Calculated properties

Compound & Space group & Case & measured & Theory & Result \\
\hline
monoclinic In₂BiSbTe₄ & C2/m & - & - & PBEsol & ρ_calc 7.068 g/cm^3; average nearest-neighbor distance 3.124 Å; unit-cell parameter a 14.91 Å; unit cell dimension b 4.447 Å; cell length c 7.703 Å; lattice parameter β (conventional cell) 99.90 degrees \\
TaHfSi2 & P21/m & - & - & PBEsol & ρ_calc 10.94 g/cm^3; average nearest-neighbor distance 2.526 Å; unit-cell parameter a 5.086 Å; unit cell dimension b 3.763 Å; cell length c 6.595 Å; lattice parameter β (conventional cell) 91.06 degrees \\
In4AlAs2Sb3 & R3m & - & - & PBEsol & ρ_calc 5.382 g/cm^3; average nearest-neighbor distance 2.678 Å; unit-cell parameter a 4.437 Å; cell length c 54.37 Å; avg. NN distance at the Al site (4 neighbors) 2.685 Å \\
tetragonal PtAl₂ & I4/mcm & - & PtAl2 (Fm-3m): density = 7.963 g/cm³ (X-ray) & PBE & ρ_calc 8.382 g/cm^3; average nearest-neighbor distance 2.646 Å; unit-cell parameter a 6.077 Å; cell length c 5.343 Å; avg. NN distance at the Al site (15 neighbors) 3.043 Å \\
alpha-MnTe & P6₃/mmc & ferromagnetic (101̄0) planes stacked antiferromagnetically & MnTe (hexagonal, P63/mmc): density = 6 g/cm³ (298 K) & PBE & ρ_calc 6.372 g/cm^3; average nearest-neighbor distance 2.869 Å \\
vacancy-ordered double perovskite Cs₂HfCl₆ & - & +1.5% isotropic strain within the (110) plane & unstrained Cs2HfCl6 (Fm-3m): density = 3.9 g/cm³ (single crystal) & PBEsol & ρ_calc 3.875 g/cm^3; average nearest-neighbor distance 2.704 Å; minimum first-shell distance around Hf 2.439 Å; distance from hafnium to the furthest atom in its first coordination sphere 2.443 Å; out-of-plane strain normal to (110) -0.929 % \\
cubic In₃GaN₄ & P4̄3m & - & - & PBEsol & ρ_calc 6.785 g/cm^3; average nearest-neighbor distance 2.042 Å; unit-cell parameter a 4.864 Å; avg. NN distance at the N site (4 neighbors) 2.109 Å \\
hexagonal VMoN₂ & P6₃/mmc & ordered P3̄m1 structure with 25% unlike-atom pairs & - & PBEsol & ρ_calc 7.909 g/cm^3; average nearest-neighbor distance 2.097 Å \\
tetragonal Sc₂YN₃ & I4/mmm & - & - & PBEsol & ρ_calc 4.961 g/cm^3; average nearest-neighbor distance 2.215 Å; unit-cell parameter a 3.274 Å; cell length c 13.79 Å; avg. NN distance at the Y site (6 neighbors) 2.335 Å \\
tetragonal Mg₂SnZrS₂O₄ & I4/m & - & - & LDA & ρ_calc 4.349 g/cm^3; average nearest-neighbor distance 2.241 Å; unit-cell parameter a 5.400 Å; cell length c 10.12 Å; avg. NN distance at the Mg site (8 neighbors) 2.775 Å \\
hexagonal Co₂CO & P6̄m2 & - & - & PBE & ρ_calc 7.180 g/cm^3; average nearest-neighbor distance 2.009 Å; unit-cell parameter a 2.765 Å; cell length c 5.096 Å; avg. NN distance at the Co site (6 neighbors) 2.044 Å \\
γ''-FeN & - & +1.5% isotropic strain within the (001) plane & - & PBE & ρ_calc 6.060 g/cm^3; average nearest-neighbor distance 1.839 Å; minimum first-shell distance around Fe 1.839 Å; distance from iron to the furthest atom in its first coordination sphere 1.839 Å; out-of-plane strain normal to (001) -2.052 % \\
tetragonal CaAl₂ZrO₆ & P4/mmm & - & - & PBE & ρ_calc 4.669 g/cm^3; average nearest-neighbor distance 1.985 Å; unit-cell parameter a 3.675 Å; cell length c 7.406 Å; avg. NN distance at the Ca site (12 neighbors) 2.708 Å \\
rocksalt PbTe & - & - & density = 8.2 g/cm³ (rock salt, 300 K), a = 6.452 Å (300 K) & r2SCAN & ρ_calc 7.971 g/cm^3; average nearest-neighbor distance 3.267 Å; unit-cell parameter a 6.534 Å; avg. NN distance at the Pb site (6 neighbors) 3.267 Å \\
tetragonal BaCaTi₂O₆ & P4/mmm & - & - & LDA & ρ_calc 5.253 g/cm^3; average nearest-neighbor distance 2.080 Å; unit-cell parameter a 3.882 Å; cell length c 7.743 Å; avg. NN distance at the Ba site (12 neighbors) 2.794 Å \\
sphalerite (ZnS) & - & uniaxial [110] strain of +1% & unstrained ZnS (β (cubic), F-43m): density = 4.1 g/cm³ (theoretical density) & PBE & ρ_calc 3.992 g/cm^3; average nearest-neighbor distance 2.358 Å; minimum first-shell distance around S 2.358 Å; distance from sulfur to the furthest atom in its first coordination sphere 2.364 Å; mean transverse normal strain -0.284 % \\
monoclinic Co₂GeSi & P2₁ & - & - & PBEsol & ρ_calc 8.078 g/cm^3; average nearest-neighbor distance 2.321 Å; unit-cell parameter a 4.475 Å; unit cell dimension b 4.476 Å; cell length c 4.486 Å; lattice parameter β (conventional cell) 90.54 degrees \\
Mg2LiPd & Fm-3m & - & - & PBE & ρ_calc 3.941 g/cm^3; average nearest-neighbor distance 2.809 Å; unit-cell parameter a 6.487 Å; avg. NN distance at the Li site (8 neighbors) 2.809 Å \\
cubic NiFe₂ & Fm3̄m & - & - & PBEsol & ρ_calc 7.206 g/cm^3; average nearest-neighbor distance 2.336 Å; unit-cell parameter a 5.395 Å; avg. NN distance at the Fe site (4 neighbors) 2.336 Å \\
trigonal MgZn₂Se₃ & P3m1 & - & - & PBEsol & ρ_calc 4.590 g/cm^3; average nearest-neighbor distance 2.461 Å; unit-cell parameter a 4.048 Å; cell length c 19.99 Å; avg. NN distance at the Se site (4 neighbors) 2.486 Å \\
orthorhombic SrTaP₂Cl & Ima2 & - & - & PBEsol & ρ_calc 5.342 g/cm^3; average nearest-neighbor distance 2.500 Å; unit-cell parameter a 9.753 Å; unit cell dimension b 6.939 Å; cell length c 6.724 Å; avg. NN distance at the Sr site (3 neighbors) 3.025 Å \\
hexagonal TiTaSe₂Te₂ & P6̄m2 & - & - & rVV10 & ρ_calc 6.954 g/cm^3; average nearest-neighbor distance 2.725 Å; unit-cell parameter a 3.606 Å; cell length c 13.61 Å; avg. NN distance at the Ti site (6 neighbors) 2.790 Å \\
hexagonal NaSnSb & P6₃mc & - & - & PBEsol & ρ_calc 4.704 g/cm^3; average nearest-neighbor distance 3.011 Å; unit-cell parameter a 4.318 Å; cell length c 11.52 Å; avg. NN distance at the Sb site (3 neighbors) 2.889 Å \\
trigonal Mn₅Pd & P3̄m1 & - & - & PBEsol & ρ_calc 9.517 g/cm^3; average nearest-neighbor distance 2.398 Å; unit-cell parameter a 2.517 Å; cell length c 24.24 Å; avg. NN distance at the Mn site (12 neighbors) 2.479 Å \\
monoclinic Ga₂Al₃Sb₂As₃ & Cm & - & - & PBE & ρ_calc 4.377 g/cm^3; average nearest-neighbor distance 2.530 Å; unit-cell parameter a 21.78 Å; unit cell dimension b 4.204 Å; cell length c 5.930 Å; lattice parameter β (conventional cell) 105.7 degrees \\
skutterudite LaOs₄Sb₁₂ & - & - & a = 9.309 Å (filled skutterudite, powder X-ray diffraction) & PBE & ρ_calc 9.360 g/cm^3; average nearest-neighbor distance 2.704 Å; unit-cell parameter a 9.427 Å; avg. NN distance at the Sb site (4 neighbors) 2.823 Å \\
tetragonal Cs₂AuYI₆ & P4/mmm & - & - & r2SCAN & ρ_calc 4.754 g/cm^3; average nearest-neighbor distance 3.171 Å; unit-cell parameter a 5.942 Å; cell length c 12.99 Å; avg. NN distance at the Y site (6 neighbors) 2.975 Å \\
hexagonal TaTiS₂Se₂ & P6̄m2 & - & - & PBE+D3(BJ) & ρ_calc 6.270 g/cm^3; average nearest-neighbor distance 2.510 Å; unit-cell parameter a 3.361 Å; cell length c 12.21 Å; avg. NN distance at the Ti site (6 neighbors) 2.539 Å \\
rhombohedral CdCoSe₂ & R3m & - & - & PBEsol & ρ_calc 5.999 g/cm^3; average nearest-neighbor distance 2.395 Å; unit-cell parameter a 3.965 Å; cell length c 20.08 Å; avg. NN distance at the Se site (4 neighbors) 2.470 Å \\
tetragonal YInSiMoS₈ & I4̄m2 & - & - & PBEsol & ρ_calc 3.430 g/cm^3; average nearest-neighbor distance 2.255 Å; unit-cell parameter a 8.670 Å; cell length c 7.524 Å; avg. NN distance at the Si site (4 neighbors) 2.142 Å \\
W2Re2S7Se & Pm & - & - & r2SCAN+D3(BJ) & ρ_calc 7.973 g/cm^3; average nearest-neighbor distance 2.395 Å; unit-cell parameter a 5.532 Å; unit cell dimension b 3.167 Å; cell length c 12.41 Å; lattice parameter β (conventional cell) 90.16 degrees \\
rhombohedral SnSi₃O₈ & R3m & - & - & PBEsol & ρ_calc 2.343 g/cm^3; average nearest-neighbor distance 1.634 Å; unit-cell parameter a 5.440 Å; cell length c 27.46 Å; avg. NN distance at the Sn site (4 neighbors) 1.881 Å \\